DFT results

Crystal	Symmetry	System	Method	Remark	Result	experiment
rutile NiF2	P42/mnm	+1.6% biaxial strain in the (001) plane	PBE+U	-	largest atomic spin magnetic moment 1.811 Bohr magnetons	unstrained NiF2 (rutile, P42/mnm): ordered moment 2 μB (for Ni)
LaYNb2O8	C2	+4.5% biaxial strain in the (010) plane, other dimensions held	PBEsol	-	average electron effective mass 1.30 m₀	-
rock-salt zirconium nitride	Fm-3m	+1.5% biaxial strain in the (001) plane	MACE-MPA-0 (machine-learned potential)	-	wavenumber of the lowest-lying optical phonon at the Brillouin zone centre (negative if imaginary) 382.8 cm^-1	-
FePt2	P-3m1	-	MS2	-	density of states within about 0.2 eV of the Fermi energy 0.712 states/eV per atom; avg. Fermi velocity vF 5.414 10⁵ m/s; near-EF spin polarization -35.10 %; largest atomic spin magnetic moment 3.167 Bohr magnetons	-
HfO4Sn	P-3m1	-2% biaxial strain in the (0001) plane	PBE+D3(BJ)	-	cell volume per atom 13.4 Å³/atom	-
Co (cobalt)	Fm-3m	-	LDA+SOC	-	density of states within about 0.2 eV of the Fermi energy 1.185 states/eV per atom; avg. Fermi velocity vF 3.544 10⁵ m/s; largest atomic spin magnetic moment 1.583 Bohr magnetons	Co (cubic close-packed (fcc), nanocrystalline, Fm-3m): ordered moment 1.8 μB (film, 21.6 nm, for Co, 300 K, SQUID magnetometry)
ordered CaW0.5Mo0.5O4	C2	+1% biaxial strain in the (010) plane	HSE06@PBE	-	computed band gap 5.09 eV	-
HfSnS2Se2	-	sheet, -3% uniaxial strain in its plane, at right angles to a shortest lattice vector	r2SCAN	doubtful	WF 6.14 eV	-